triclinic HfPbGeSiO8 [P-1] by PET-MAD-S 1.6 (machine-learned potential) (remark: without LO-TO splitting) → highest Γ-point phonon frequency 821 cm-1
tetragonal zirconium titanate (ZrTiO4) [P-4m2] by DFT (PBEsol) (remark: without LO-TO splitting) → highest Γ-point phonon frequency 675 cm-1; vs observed: ZrTiO4 (alloy, Pbcn): highest zone-centre phonon = 799 cm⁻¹ (Raman spectroscopy)